First-principles data

Ti4VN5 in C2/m (pH: 7) was studied in a Pourbaix diagram (r2SCAN, with tabulated energies of ions and oxides), where its driving force to decompose in water at pH 7 and 0 V equals 0.89 eV per atom, its share of its atoms other than O and H that dissolve or leave as gas at pH 7 and 0 V equals 50 % and its volume of the solids with oxygen that it turns into at pH 7 and 0 V, over its own equals 1.7.
Within DFT-r2SCAN, Pt3Tl in #194 is found to have a formation energy of -0.01 eV per atom.
delta-hafnium nitride was studied in DFT-PBEsol, where its shear modulus equals 167 GPa and its Young's modulus equals 419 GPa. Measurements on it find a shear modulus of 202 GPa (cubic) and a Young's modulus of 420 GPa (ceramic, 298 K, 5% porosity).
Within DFT-r2SCAN, the (01-12) surface of alpha-quartz-type GaAsO4 in P3121 is found to have a surface energy of 0.75 J/m².
Within DFT-r2SCAN, MgCrVO4 in Imma is found to have a volume of 10.4 Å³ per atom.
Within DD-r2SCANH with spin-orbit coupling, Y3BeBS7 in P63 is found to have an excess of the least direct gap over the band gap by DD-r2SCANH of 0.05 eV.
Within r2SCAN+rVV10, Cu2HgSiSe3S in Cm is found to have a magnetic moment of 0.00 μB per atom.
Within DFT-r2SCAN, Ca5Cu6PbP6 in #162 is found to have a formation energy of -0.83 eV per atom.